Li₄OCl₂ (I4/mmm) was studied in r2SCAN, where its formation energy equals -2.0 eV/atom.
chalcopyrite CuAlTe₂ was studied in HSE06, where its theoretical least direct gap equals 2.26 eV and its theoretical band gap with spin-orbit coupling equals 2.04 eV. Measurements on CuAlTe2 (I-42d) find a band gap of 2.06 eV and a band gap of 2.06 eV (chalcopyrite, 300 K).